DFT results

We ran PBEsol+D3(BJ) on 3C-SiC (F-43m) (-1.5% biaxial strain in the (110) plane) and found that its cell volume per atom is 9.9 Å³/atom. Experiment gives unstrained SiC (F-43m) a volume of 10.35 Å³/atom (diffraction).
When CoFeNiPt (#47) (-1% uniaxial strain along [010]) is calculated with DFT-PBEsol, the magnetization M is 1.38 μ_B/atom. When unstrained CoFeNiPt (alloy, Fm-3m) is measured, the saturation moment per atom is 1.452 μB (50 K, isothermal magnetization).
We ran DFT-PBE on HfO4Zr (#166) and found that its theoretical E_g^dir is 3.663 eV.
We ran DFT-PBEsol on Ga5P2As3 (R3m) (-4.5% biaxial strain in the (0001) plane) and found that its cell volume per atom is 20.1 Å³/atom.
We ran PET-OMAD-S (machine-learned potential) on Al3MoTi4 (#8) (remark: without LO-TO splitting) and found that its highest phonon wavenumber at q = 0 (without LO–TO splitting) is 339 cm⁻¹.
We ran PBE+D3(BJ) on In2SbBr (Cm) and found that its mean distance between the In site and its first-shell neighbors is 2.941 Å.
When MnO8Pb3V (#160) is calculated with PBEsol+U, the magnetization M is 0.15 μ_B/atom.
When TaNbP2 (Imm2) (+1.6% biaxial strain in the (001) plane, other dimensions held) is calculated with DFT-PBEsol, the strain energy is 12.30 meV atom⁻¹ and the avg. in-plane stress (+ = tension) is 7.856 GPa.
When Y2Sc3N5 (C2/m) is calculated with MACE-MPA-0+D3(BJ) (machine-learned potential), the cell volume per atom is 12.6 Å³/atom.
When fluorite-type H2La (#225) is calculated with AM05, the lowest zone-center optical phonon frequency (negative if imaginary) is 826.5 cm⁻¹.
We ran DFT-PBE on CRe2V3 (#213) and found that its cell volume per atom is 12.8 Å³/atom.
We ran r2SCAN+rVV10 on GeO6SiSn (#1) (-3% biaxial strain in the (001) plane) (remark: doubtful) and found that its m_h* (harmonic average over directions) is 4.883 mₑ.
When Zr3Mo3C4Si2 (P-3m1) is calculated with DFT-PBE, the ΔH_f is -0.50 eV per atom.
When rock-salt MgTe (started as rocksalt) is calculated with AM05, the ΔH_f is -0.79 eV per atom. In experiments on MgTe (phase not stated), the formation enthalpy is -50 kcal/mol (298 K).
We ran DFT-PBE on As3Ga7InP5 (#8) (+1% uniaxial strain along [010]) and found that its cell volume per atom is 22.7 Å³/atom.
When As2GeOSi (#9) is calculated with SevenNet-l3i5 (machine-learned potential), the B_0 is 13 GPa.
We ran DFT-r2SCAN on rutile O2W (#136) and found that its N(E) within ~0.2 eV of E_F is 0.282 states/eV per atom.
When a two-dimensional crystal of Mo3S4Se2 is calculated with DFT-r2SCAN, the theoretical energy gap is 1.67 eV.
We ran DFT-PBE on Al2Ca4NbO12Ta (#139) and found that its theoretical density is 4.773 g/cm^3, its average nearest-neighbour interatomic distance is 2.052 Å, its cell length a is 5.520 Å, its c is 15.53 Å and its avg. NN distance at the Ca site (12 neighbors) is 2.769 Å.
We ran HSE06@PBE on Ga8P7Sb (#8) (+4.5% uniaxial strain along [010]) and found that its theoretical energy gap is 0.87 eV.
We ran DFT-PBE on BrClLi6O2 (#123) (+2.4% uniaxial strain along [001]) and found that its cell volume per atom is 12.3 Å³/atom.
When NiPdSi2 (#31) (-3% biaxial strain in the (100) plane) is calculated with DFT (LDA), the N(E) within ~0.2 eV of E_F is 0.241 states/eV per atom.
We ran MACE-MPA-0 (machine-learned potential) on Au2CuPd (#156) (at 8 GPa) and found that its cell volume per atom is 15.3 Å³/atom.
When CsCl-type BePd is calculated with DFT-PBEsol (remark: without LO-TO splitting), the highest phonon wavenumber at q = 0 (without LO–TO splitting) is 383 cm⁻¹.
We ran r2SCAN+SOC on Ge5Si2Sn (#156) and found that its cell volume per atom is 23.5 Å³/atom.
When S5SeZn6 (#156) is calculated with DFT-PBE, the theoretical energy gap is 1.66 eV.
We ran PET-MAD-S 1.6 (machine-learned potential) on Al2Cu (#164) (+1.5% uniaxial strain along [1-100], other dimensions held) and found that its strain energy is 1.427 meV atom⁻¹ and its uniaxial stress σ (positive in tension) is 2.103 GPa.
When ZnO (P42/mnm) is calculated with PBEsol+D3, the elastic constant C33 is 244.4 GPa, the elastic constant C44 is 31.66 GPa, the Hill-averaged Poisson ratio is 0.406, the polycrystalline longitudinal sound velocity is 5.671 km/s, the transverse elastic wave velocity in the polycrystal is 2.258 km/s and the θ_D^el is 331.4 K. Measurements on ZnO (P63mc) find a Poisson's ratio of 0.345 (isotropic average of measured elastic constants), a longitudinal speed of sound of 5.96 km/s (Voigt-Reuss-Hill average of measured elastic constants) and a Debye temperature of 416 K. Measurements on ZnO (wurtzite, P63mc) find a transverse speed of sound of 2945 m/s.
We ran DFT-r2SCAN on Au2Ti (#139) and found that its cell volume per atom is 16.9 Å³/atom. In experiments on it, the volume is 16.74 Å³/atom (diffraction).
We ran DFT-PBEsol on As2Ge2Te5 (#156) (remark: doubtful: it includes the strain energy of another functional's geometry) and found that its energy per atom referenced to the P-3m1-ordered phase with 29% unlike pairs is 11.97 meV atom⁻¹.
We ran DFT (LDA) on BrCdS2Sb (#12) and found that its theoretical energy gap is 1.34 eV.
When CdHg4S5 (#119) is calculated with rev-vdW-DF2, the lowest zone-center optical phonon frequency (negative if imaginary) is 22.78 cm⁻¹.